* brookite (titanium(IV) oxide), (010) face, thickness t = 4.6 Å: HSE CBM depth below vacuum 4.26 eV; vs experiment: TiO2 (phase not stated): electron affinity 4.2 eV (approximate, solar cell photoanode)
* ordered Sn₀.₅Ge₀.₅SSe [Pm], nanosheet, 3L: PBE+D3(BJ) (remark: doubtful) CBM depth below vacuum 5.40 eV
* Ga₃In₂AlAs₆(10-10) slab [P31m], thickness t = 12.3 Å: PBEsol+D3(BJ) CBM depth below vacuum 3.99 eV
* alpha-germanium(II) selenide [Pnma], nanosheet, 2L: rev-vdW-DF2 CBM depth below vacuum 3.72 eV; vs experiment: GeSe (Pnma): electron affinity 4.27 eV (ionisation energy less the band gap)